At the SevenNet-0 (machine-learned potential) level, Y3ScSi6N8O6 (#8) (-0.5% [100] uniaxial strain) shows a volume of 11.8 Å^3/atom. At the MACE-MPA-0 (machine-learned potential) level, PdCuNiSn (#31) shows a volume of 14.5 Å^3/atom. According to PBEsol, rock-salt AgCl (Fm-3m) (+1.5% biaxial strain in the (110) plane) (remark: without LO-TO splitting) has an ω_max(Γ) of 128 cm⁻¹. When unstrained AgCl (Fm-3m) is measured, the highest zone-centre phonon is 105 cm⁻¹ (290 K, far-infrared reflection). At the PBEsol level, LaRh3B (#221) (under uniaxial strain of +2.25% in the [001] direction, other dimensions fixed) (remark: without LO-TO splitting) shows an ω_max(Γ) of 485 cm⁻¹.